Simulation summary

Formula, Symmetry, Functional, Remark, Result, experiment
Al₈Zr₁₂N₃, R32, r²SCAN, the magnetic order is undecided, max. atomic moment 0.10 μ_B; μ0M 0.05 T; abs(P(EF)) 16 %, -
Gd2Ti2O7, Fd-3m, r²SCAN, -, max. atomic moment 6.82 μ_B; μ0M 0.00 T; energy change from FM to the most stable non-FM ordering -3 meV per magnetic atom, "ordered moment = 6.7 μB (for Gd, give or take 0.1, the largest, on the ordered three quarters of sites, at 0.03 K, by neutron diffraction, on a powder)"
Zn3Ni36MnO40, P-1, HSE, the magnetic order is undecided, max. atomic moment 4.19 μ_B; μ0M 0.05 T; energy change from FM to the most stable non-FM ordering -95 meV per magnetic atom, -
NiO, Fm-3m, r²SCAN+U+rVV10, -, max. atomic moment 1.66 μ_B; μ0M 0.00 T; energy change from FM to the most stable non-FM ordering -113 meV per magnetic atom, "ordered moment = 2 μB (for Ni, bulk)"
TaFeB, Pnma, r²SCAN, -, max. atomic moment 2.00 μ_B; μ0M 0.67 T; abs(P(EF)) 24 %; energy change from FM to the most stable non-FM ordering 45 meV per magnetic atom, -
Ba2InRuO6, P-3m1, r²SCAN, -, max. atomic moment 1.59 μ_B; μ0M 0.00 T; energy change from FM to the most stable non-FM ordering -22 meV per magnetic atom, -
Lu₈Y₇FeO₃₂, Cm, PBE0, the magnetic order is undecided, max. atomic moment 4.02 μ_B; μ0M 0.10 T, -
CoY₄Se₃, Pm3̄m, r²SCAN, -, max. atomic moment 1.52 μ_B; μ0M 0.00 T; abs(P(EF)) 0.00 %; energy change from FM to the most stable non-FM ordering -145 meV per magnetic atom, -
RuFeCa₂Si₂, P4̄m2, r²SCAN+rVV10, -, max. atomic moment 2.25 μ_B; μ0M 0.00 T; abs(P(EF)) 0.00 %; energy change from FM to the most stable non-FM ordering -83 meV per magnetic atom, -
KV2Te3, R-3m, r²SCAN+rVV10, the magnetic order is undecided, max. atomic moment 2.43 μ_B; μ0M 0.35 T; abs(P(EF)) 100 %; energy change from FM to the most stable non-FM ordering 2 meV per magnetic atom, -
Ga₃Co₈Mn₄As, R3̄m, r²SCAN, the magnetic order is undecided, max. atomic moment 3.11 μ_B; μ0M 1.19 T; abs(P(EF)) 47 %; energy change from FM to the most stable non-FM ordering 1 meV per magnetic atom, -
MnRbO₂, P1̄, r²SCAN, -, max. atomic moment 3.11 μ_B; μ0M 0.00 T; energy change from FM to the most stable non-FM ordering -83 meV per magnetic atom, -
FeCo3Ni3, R3m, r²SCAN, -, max. atomic moment 2.88 μ_B; μ0M 1.61 T; abs(P(EF)) 66 %; energy change from FM to the most stable non-FM ordering 11 meV per magnetic atom, -
La2NiMnO6, P21/c, HSE, -, max. atomic moment 2.68 μ_B; μ0M 0.50 T; energy change from FM to the most stable non-FM ordering 25 meV per magnetic atom, "saturation moment per atom = 0.42 μB (polycrystal, magnetization at 5 K); La2NiMnO6 (double perovskite): ordered moment = 3 μB (ceramic, for Mn, neutron diffraction)"
InLu₂, P6₃/mmc, r²SCAN, the magnetic order is undecided, max. atomic moment 0.13 μ_B; μ0M 0.06 T; abs(P(EF)) 36 %; energy change from FM to the most stable non-FM ordering 1 meV per magnetic atom, -
Ir₂SrO₆, Pnma, r²SCAN, -, max. atomic moment 0.54 μ_B; μ0M 0.00 T; abs(P(EF)) 0.00 %; energy change from FM to the most stable non-FM ordering -12 meV per magnetic atom, -
MnAl2O4 spinel, Fd-3m, r²SCAN+U+rVV10, -, max. atomic moment 4.00 μ_B; μ0M 0.00 T; energy change from FM to the most stable non-FM ordering -30 meV per magnetic atom, "ordered moment = 3.91 μB (cubic, for Mn, 4.2 K)"
Fe3Co, P63/mmc, r²SCAN, -, max. atomic moment 2.88 μ_B; μ0M 2.48 T; abs(P(EF)) 65 %, Fe3Co (phase not stated): saturation magnetisation = 2.504 T (298 K)
Sn₃CrZn₄P₁₆O₄₈, P1, r²SCAN, the magnetic order is undecided, max. atomic moment 3.12 μ_B; μ0M 0.05 T; energy change from FM to the most stable non-FM ordering 0.0 meV per magnetic atom, -
VAl₈Ga₇Ag₁₆S₃₂, I4̄, r²SCANh, the magnetic order is undecided, max. atomic moment 1.69 μ_B; μ0M 0.02 T, -
ZnFe₄, I4/m, r²SCAN, -, max. atomic moment 2.82 μ_B; μ0M 2.04 T; abs(P(EF)) 48 %; energy change from FM to the most stable non-FM ordering 87 meV per magnetic atom, -
Pd₁₁FeLa₂₈, Cm, r²SCAN, -, max. atomic moment 2.39 μ_B; μ0M 0.00 T; abs(P(EF)) 0.00 %; energy change from FM to the most stable non-FM ordering -35 meV per magnetic atom, -
Co₁₃Fe₄Sm₂, C2/m, r²SCAN, 4f moments left out, max. atomic moment 2.92 μ_B; μ0M 1.51 T; abs(P(EF)) 57 %; energy change from FM to the most stable non-FM ordering 127 meV per magnetic atom, -
Ga₃Co₂Na, Cmcm, r²SCAN, -, max. atomic moment 1.19 μ_B; μ0M 0.00 T; abs(P(EF)) 0.00 %; energy change from FM to the most stable non-FM ordering -71 meV per magnetic atom, -